crystal	symmetry	case	functional	result	lab value
NaScGaZr2N5	P3m1	-	r2SCANh	calculated least direct gap 2.65 eV; calculated band gap with spin-orbit coupling 1.90 eV; density 5.27 g/cm³; energy above competing phases 46 meV/atom	-
zincblende strontia	-	-	DFT-HSE06	calculated least direct gap 4.79 eV	SrO (Fm-3m): smallest direct gap 5.79 eV (at X, at an unstated temperature, by optical measurements, on a single crystal)
CuBe$_{2}$GaSe$_{4}$	I$\bar{4}$	-	DFT-HSE06	calculated least direct gap 2.49 eV	-
Sr3YTiO6	R-3c	-	r2SCANh	calculated least direct gap 1.92 eV; density 5.21 g/cm³	-
AlGe$_{3}$N$_{5}$	Pmn2$_{1}$	-	DFT-r2SCAN	calculated least direct gap 2.43 eV	-
CrSnF$_{7}$	C2/c	-	r2SCAN+U+rVV10	calculated least direct gap 2.76 eV	-
MnFeO2(OH)	Cmc21	-	r2SCAN+U+rVV10	calculated least direct gap 1.17 eV	-
BiOF	Pbcm	-	DFT-HSE06	calculated least direct gap 4.41 eV	BiOF (P4/nmm): band gap 3.64 eV
Ba$_{3}$Nb$_{2}$O$_{8}$	C2/c	-	DFT-HSE06	calculated least direct gap 6.20 eV	-
SnNbF6	Cmce	-	HSE06+D3	calculated least direct gap 3.73 eV; density 5.02 g/cm³	-
SrCa$_{2}$In$_{2}$N$_{4}$	Cmmm	-	DFT-r2SCAN	calculated least direct gap 0.23 eV	-
Sn2(PO4)F	P21	no spin	r2SCAN+rVV10	calculated least direct gap 3.62 eV	-